First-principles data

Calculations on lithium indate (LiInO2) (P41212, no. 92) with GGA-PBEsol yield a calculated minimum vertical band gap of 1.722 eV.

With PBEsol0, we obtain for ordered InTe0.5Se0.5 (R3m, no. 160) a calculated minimum vertical band gap of 0.923 eV.

Calculations on PdPtS2Te2 (P2/m, no. 10) with LAK (remark: doubtful: the gap is so narrow that the bands may be crossed or inverted) yield a calculated minimum vertical band gap of 0.419 eV.

With HSE06@PBE, we obtain for GeN4Si2 (Pm, no. 6) (uniaxial [001] strain of +1.6%, laterally clamped) a calculated minimum vertical band gap of 5.171 eV.

With HSE06@PBE, we obtain for HfN2OZr (Cm, no. 8) ((010) in-plane biaxial strain of +1.5%) a calculated minimum vertical band gap of 3.265 eV.

With GGA-PBEsol, we obtain for ordered Sn0.25Ge0.5Si0.25O2 (Cmm2, no. 35) a calculated minimum vertical band gap of 1.742 eV.

With PBE0@PBE, we obtain for Cd2ZnS2Se (I-4m2) (+1% biaxial strain in the (001) plane) a calculated minimum vertical band gap of 2.735 eV.

Calculations on BrClCsISn (P4/mmm, no. 123) with PBE0@PBE yield a calculated minimum vertical band gap of 1.445 eV.

Calculations on Al2N4ZnZr (Pm, no. 6) (under an applied pressure of 9 GPa) with HSE06@PBE yield a calculated minimum vertical band gap of 4.038 eV.

With PBE0, we obtain for Mg2O3Zn (P-6m2, no. 187) a calculated minimum vertical band gap of 4.920 eV.

Calculations on marcasite-type ruthenium diarsenide (Pnnm, no. 58) with revPBE yield a calculated minimum vertical band gap of 0.785 eV.

With GGA-PBEsol, we obtain for YLuF6 (P2/m) a calculated minimum vertical band gap of 7.034 eV.

With GW (G₀W₀@PBE), we obtain for GeSi2 (P3m1, no. 156) (uniaxial [0001] strain of +2%, laterally clamped) a calculated minimum vertical band gap of 1.784 eV.

With GW (G₀W₀@PBE), we obtain for thortveitite-type indium pyrosilicate ((001) in-plane biaxial strain of +2%) a calculated minimum vertical band gap of 4.748 eV.

With GGA-PBEsol, we obtain for ordered Ba0.5Sr0.5TiO3 (Amm2, no. 38) (with the lattice vectors of BaSrHf2O6) a calculated minimum vertical band gap of 2.704 eV. As measured, Ba0.5Sr0.5TiO3 (alloy, Pm-3m) has a smallest direct gap of 3.96 eV (film, optical transmittance).

With GGA-PBE, we obtain for Ca2LaNaO12Ti4 (P-42m, no. 111) a calculated minimum vertical band gap of 1.903 eV.

With revPBE+D3, we obtain for Cd3ZnTe2Se2 (Cmm2) a calculated minimum vertical band gap of 0.805 eV.

Calculations on wurtzite cadmium monoxide (P63mc, no. 186) with HSE yield a calculated minimum vertical band gap of 0.719 eV. In experiments on CdO (rocksalt, Fm-3m), the smallest direct gap is 2.35 eV (direct optical gap).

With GGA-PBEsol, we obtain for tetragonal thallium monosulfide (I4/mcm, no. 140) a calculated minimum vertical band gap of 0.718 eV. Experiment gives TlS (TlS II, α-NaFeO2 type, R-3m) an optical gap of 1.0 eV (298 K, metastable high-pressure phase, measured at ambient pressure; approximate, ±0.1 eV, optical absorption).

Calculations on a sheet of Sb3ScSeTe5 with HSEsol yield a calculated minimum vertical band gap of 1.517 eV.

Calculations on CdZn3S2Se2 (R3m) (+1.2% biaxial strain in the (11-20) plane) with r²SCAN yield a calculated minimum vertical band gap of 1.649 eV.

Calculations on a sheet of ordered MoS1.5Se0.5 (biaxial in-plane strain ε = +1%) with HSE06@PBE yield a calculated minimum vertical band gap of 2.189 eV.

Calculations on CaO7Sr2Ti2 (I4mm, no. 107) ((100) in-plane biaxial strain of +0.75%) with revPBE yield a calculated minimum vertical band gap of 2.184 eV.

Calculations on BaO (P4/nmm) (on the lattice of PbO) with HSE yield a calculated minimum vertical band gap of 3.850 eV. Experiment gives unstrained BaO (NaCl type, Fm-3m) a smallest direct gap of 3.98 eV (single crystal, 2 K, direct gap at X point).